According to PBE+SOC, platinum in Fm-3m has a DOS near EF (about ±0.2 eV) of 1.655 states/eV per atom and an average vF of 3.836 10⁵ m/s.

At the PBE+D3 level, Janus SnSSe in P3m1 (+1.2% uniaxial strain along [11-20]) (remark: doubtful) shows a mh* (harmonic average over directions) of 1.066 m_0.

According to rev-vdW-DF2, CrSbCl in P3m1 (remark: not the ground state) has a mean atomic volume of 23.1 Å³/atom.

According to DFT (LDA), a free-standing 2D crystal of Si3H (-1% biaxial strain in its plane) (remark: without LO-TO splitting) has a highest optical phonon frequency at Γ of 2103 cm⁻¹.

According to DFT-PBEsol, HfTaNb4N6 in Pm (remark: doubtful: it relaxed to a cell whose proportions differ from the given one's by over 8%) has a mean atomic volume of 10.6 Å³/atom.

According to DFT-PBEsol, titania (anatase) (+1.2% biaxial strain in the (001) plane) has a mean atomic volume of 11.5 Å³/atom. As measured, unstrained TiO2 (I41/amd) has a volume of 12.01 Å³/atom (diffraction).

At the DFT-PBEsol level, B4AlNP4 in R3m shows a static k value of 9.7.

According to DFT-PBEsol, MgHgZnO3 in Cm (at 8 GPa) has a unit-cell edge length a of 11.02 Å, a unit-cell parameter b of 3.236 Å, a lattice parameter c of 4.712 Å, a crystallographic density Dx of 7.382 g/cm^3 and a mean nearest-neighbour (NN) spacing of 1.971 Å.

At the rigid-ion Morse (force field) level, BaCaTi2O6 in P4/mmm (-0.75% biaxial strain in the (001) plane) shows a strain energy Es of 1.115 meV per atom and a mean in-plane stress σ∥ (positive = tensile) of -1.992 GPa.

According to SevenNet-0 (machine-learned potential), HfTi2Nb3N6 in C2/m (+2% uniaxial strain along [001]) has a mean atomic volume of 10.8 Å³/atom.

According to PW91, zinc tin trioxide in R3c (remark: doubtful) has a mh* (harmonic average over directions) of 2.429 m_0.

According to DFT-PBEsol, YInN2 in R-3m has an elastic stiffness c33 of 300.6 GPa and an elastic stiffness c44 of 69.59 GPa.

According to DFT (LDA), NbNBr in P-3m1 has a mean atomic volume of 16.8 Å³/atom.

According to DFT-PBEsol, CdMnSeTe in R3m (remark: not the ground state) has a net magnetization of 1.25 Bohr magnetons per atom.

At the vdW-DF-cx level, TaGe in F-43m shows a mean atomic volume of 24.3 Å³/atom.

At the MACE-MPA-0 (machine-learned potential) level, CdHg4S5 in R3m shows a mean atomic volume of 27.0 Å³/atom.